Simulation summary

Formula & Space group & Case & Functional & Remark & Result & lab value \\
\hline
ZnCu₂SiSe₂S₂ & No. 7 & - & HSE06 & - & computed minimum vertical gap between the valence and conduction bands 2.59 eV & - \\
Ag₁₆Hg₈Ge₇RuO₃₂ & No. 1 & - & r2SCAN & - & density 7.71 g/cm^3; energy relative to the most stable decomposition products 79 meV atom⁻¹; crystal binding energy relative to isolated atoms 3.46 eV atom⁻¹; total DOS at the Fermi energy 0.04 per eV per atom & - \\
W₅Li₇O₁₆ & No. 2 & - & r2SCAN+U & the magnetic order is undecided & magnetization M 0.0 μB/atom & - \\
GaBe₁₅Si₁₆As₃₂ & No. 82 & - & r2SCANh & - & magnetization M 0.0 μB/atom & - \\
SbSiTe3 & R-3 & - & r2SCAN+rVV10 & - & E_f -0.1 eV atom⁻¹ & - \\
NaCl-type yttrium bismuthide & - & - & r2SCAN & - & magnetization M 0.0 μB/atom & - \\
WSn₁₆Ca₇O₃₂ & No. 1 & - & r2SCAN & - & volume per atom 15 Å³/atom & - \\
(121) CdMg₄Te₅ surface & No. 82 & - & r2SCAN+rVV10 & - & surface formation energy 0.6 J/m² & - \\
Ga₄Bi₂S₉ & No. 11 & - & r2SCAN+rVV10 & - & computed band-gap energy 1.7 eV & - \\
InAu₅ & No. 155 & - & the RPA on formation and cohesion (on r2SCAN's orbitals) & from fcc In & RPA energy of formation ΔEf -0.11 eV atom⁻¹ & - \\
MgSc₂Th & No. 225 & - & r2SCAN & - & E_f 0.2 eV atom⁻¹ & - \\
GaSr₂Br & No. 11 & - & r2SCAN+rVV10 & - & volume per atom 32 Å³/atom & - \\
InAuZr & No. 216 & - & r2SCAN+rVV10 & - & K0 123 GPa & - \\
h-yttrium indium oxide & - & - & DD-RSH-CAM with spin-orbit coupling & - & computed band-gap energy 4.7 eV & band gap = 3.8 eV (powder, diffuse reflectance edge) \\
LaCu5In & Pnnm & - & r2SCAN & - & shear modulus μ 38 GPa; elastic modulus (E) 102 GPa & - \\
FeCo6Al3 & P21/m & (001) surface & r2SCAN & - & surface formation energy 2.6 J/m² & - \\
(100) Ni₃ScSi₂ surface & No. 12 & - & r2SCAN & - & surface formation energy 2.0 J/m² & - \\
orthorhombic GeS2 & Fdd2 & - & HSE06 & - & computed minimum vertical gap between the valence and conduction bands 3.61 eV; bandgap calculated with spin–orbit coupling (SOC) 3.52 eV & GeS2 (phase not stated): band gap = 3.4 eV \\
hexagonal barium cobaltite & - & - & r2SCAN+rVV10 & - & E_f -2.1 eV atom⁻¹ & - \\
(301) Au₅Co₄ surface & No. 139 & - & r2SCAN & - & surface formation energy 1.1 J/m² & - \\
Ta₄CN & No. 164 & - & r2SCAN & - & E_f -0.8 eV atom⁻¹ & - \\
(001) Ta₃ZrB₄ surface & No. 25 & - & r2SCAN & - & ΔE_F* (r2SCAN) -2.596 eV & - \\
(123̄2) Al₁₂Sr₇BaO₂₄Se₂ surface & No. 160 & - & r2SCAN & - & surface formation energy 1.3 J/m² & - \\
ZrSc₂N₂ & No. 71 & - & HSE06 & - & computed band-gap energy 0.0 eV & - \\
TaMg₁₅Si₁₆O₄₈ & No. 8 & - & r2SCAN & - & magnetization M 0.0 μB/atom & - \\
Pt₂Gd₅Sb & No. 140 & - & r2SCAN & - & density 10.13 g/cm^3; energy relative to the most stable decomposition products 8 meV atom⁻¹; crystal binding energy relative to isolated atoms 5.29 eV atom⁻¹; total DOS at the Fermi energy 0.87 per eV per atom & - \\
pyroxene MnSrGe₂O₆ & - & - & HSE06 & - & maximum local magnetic moment 4.26 μB; magnetization 0.00 T; energy gain of the FM state over the most stable alternative spin configuration -4 meV per magnetic atom & - \\
Zr₂YN₂ & No. 71 & - & r2SCAN & - & K0 152 GPa & - \\
NiAs-type aluminum arsenide & - & - & r2SCAN & - & density 4.68 g/cm^3; energy relative to the most stable decomposition products 318 meV atom⁻¹; crystal binding energy relative to isolated atoms 3.54 eV atom⁻¹; total DOS at the Fermi energy 0.14 per eV per atom & AlAs (F-43m): density = 3.7 g/cm³, cohesive energy = 3.78 eV per atom (bulk 3D crystal) \\
Fe₈Cu₁₆Si₇AsSe₃₂ & No. 5 & - & r2SCAN & - & K0 70 GPa & - \\
TaZrN₃ & No. 62 & substitutional W impurity at the Ta site (W_{Ta}) & a hydrogen-like model (on r2SCAN's band mass) & a hydrogen-like estimate & donor level below the CBM 0.03 eV; deepest defect level measured from the nearest band edge 0.03 eV & - \\
Dy₃TeSe₂ & No. 164 & - & r2SCAN+rVV10 & 4f moments left out & magnetization M 0.0 μB/atom & - \\